Simulation summary

Compound  Space group  Case  Method  Remark  Result  observed
MgHf2Ni4Al  P-3m1  -0.5% biaxial strain in the (10-10) plane  MACE-MPA-0 (machine-learned potential)  -  E(ε) − E(0) 0.626 meV per atom; average in-plane stress (tensile positive) -1.356 GPa  -
Mn2P  P6_3/mmc, hexagonal  -  GGA-PBEsol  doubtful: it relaxed to a cell whose proportions differ from the given one's by over 8%  softest optical mode frequency at q = 0 (negative if unstable) 119.7 cm^-1  -
Ge9Sn  I-4, tetragonal  -0.8% biaxial strain in the (001) plane  GGA-PBEsol  -  atomic volume 23.8 A^3/atom  -
SnGe4Se4Te  R3m, rhombohedral  -  optPBE-vdW  -  atomic volume 26.3 A^3/atom  -
Ti3W5  Im-3m, cubic  -  MACE-MPA-0 (machine-learned potential)  -  polycrystalline longitudinal sound velocity 4.575 km s⁻¹; vt (polycrystal) 2.173 km s⁻¹; ΘD (elastic) 289.2 K  -
YAgSeTe  R-3m, rhombohedral  -  r2SCAN0  -  calculated direct band gap 3.623 eV  -
Ag8Ga  I4/mmm, tetragonal  -  r²SCAN  -  cell length a 8.620 Å; unit-cell edge length c 4.155 Å; ρ 10.03 g cm⁻³; avg. NN distance rNN 2.853 Å  -
ZrGaNi6  P4/mmm  -  GGA-PBEsol  -  atomic volume 11.8 A^3/atom  -
Chevrel-phase Mo3Te4  -  -1.6% biaxial strain in the (11-20) plane  r²SCAN  -  atomic volume 26.0 A^3/atom  unstrained Mo3Te4 (R-3): volume 24.94 Å³/atom (293 K, diffraction)
Hg5STe4  Imm2, orthorhombic  -  GGA-PBEsol  -  heat of formation -0.14 eV/atom  -
Hf4NbS8Te2  P3m1  -  GGA-PBEsol  doubtful: it includes the strain energy of another functional's geometry  heat of formation -1.38 eV/atom  -
VMo3SSe7  Pm, monoclinic  -  GGA-PBEsol  -  DOS within ~0.4 eV of EF 0.321 states/eV per atom  -
CoPt2In3  P-3m1, trigonal  -  r²SCAN  doubtful  atomic volume 17.4 A^3/atom  -
Li2CrBr4  C2/m, monoclinic  -  vdW-DF-C09  -  calculated Eg 0.35 eV  -
BaBi4O6Br2  I4/mmm, tetragonal  -  BEEF-vdW  -  heat of formation -1.48 eV/atom  -
Sb2S3  Fddd  -  GGA-PBEsol  doubtful: the gap is so narrow that the bands may be crossed or inverted  calculated Eg 0.14 eV  Sb2S3 (antimonite, Pnma): band gap 1.7 eV
Ag12CuAu  Cmmm, orthorhombic  -0.5% uniaxial strain along [100]  EAM (force field)  -  atomic volume 16.7 A^3/atom  -
C5H13Cl3N2Zn  P2_1, monoclinic  at 6 GPa  rVV10  -  CBM effective mass 1.41 m_e  -
KIrS2  P6_3/mmc, hexagonal  -  PET-OMat-S (machine-learned potential)  -  bulk elastic modulus 66 GPa  -
SrV10O15  Cmce, orthorhombic  +3% uniaxial strain along [010]  MACE-MPA-0 (machine-learned potential)  -  softest optical mode frequency at q = 0 (negative if unstable) -200.9 cm^-1  -
C16H11ClO  P1, triclinic  +1.5% uniaxial strain along [010]  r2SCAN+D3(BJ)  -  longest O bond length in the first coordination shell 1.226 Å; average transverse strain -0.713 %  -
MnGe7SeTe7  Cm, monoclinic  -  HSE  -  largest on-site spin moment 4.476 μB  -
Zr3Se  Cmcm  -  HISS  -  atomic volume 20.6 A^3/atom  -
InAl3P4  P-4m2, tetragonal  -  GFN1-xTB (tight binding)  -  atomic volume 22.7 A^3/atom  -